Calculated properties

Crystal & Space group & Method & Atomic volume [A^3/atom] & experimental value \\
\hline
Ta2NbAsP2 & Amm2 & MACE-MPA-0 (machine-learned potential) & 16.1 & - \\
Sr$_{4}$Ca$_{2}$Pt$_{3}$Li$_{3}$ & #1 & DFT (r2SCAN) & 31.1 & - \\
ordered Ga$_{0.4}$Al$_{0.6}$N & #44 & MS-B86bl & 11.0 & - \\
Sc2LiAl2 & P4/mbm & DFT-PBEsol & 19.8 & - \\
In$_{3}$Te & #166 & r2SCAN+SOC & 29.5 & - \\
CaNbIr$_{2}$Zn & #22 & r2SCAN+SOC & 19.1 & - \\
ordered Cs$_{1.5}$Rb$_{0.5}$PdSe$_{2}$ & #8 & DFT (r2SCAN) & 32.0 & - \\
Hf$_{2}$Zr$_{2}$VN$_{5}$ & #12 & DFT (r2SCAN) & 11.4 & - \\
WRu2Si & P4/mmm & r2SCAN+SOC & 13.5 & - \\
Ni2TbSi2 & I4/mmm, #139 & MACE-MPA-0 (machine-learned potential) & 15.3 & volume 14.95 Å³/atom (diffraction) \\
MgAlFe2Ni4C2 & I4/mmm & DFT (r2SCAN) & 10.5 & - \\
CaMg$_{5}$Pt$_{6}$ & #65 & DFT-PBEsol & 16.1 & - \\
NiPtCu$_{6}$ & #123 & DFT-PBEsol & 11.7 & - \\
HfZr$_{2}$S$_{2}$Te$_{3}$Se & #8 & r2SCAN+D3(BJ) & 27.8 & - \\
Ru$_{3}$Ir$_{8}$ & #12 & MACE-MPA-0 (machine-learned potential) & 14.3 & - \\
MnCoGe & #62 & DFT (r2SCAN) & 13.0 & - \\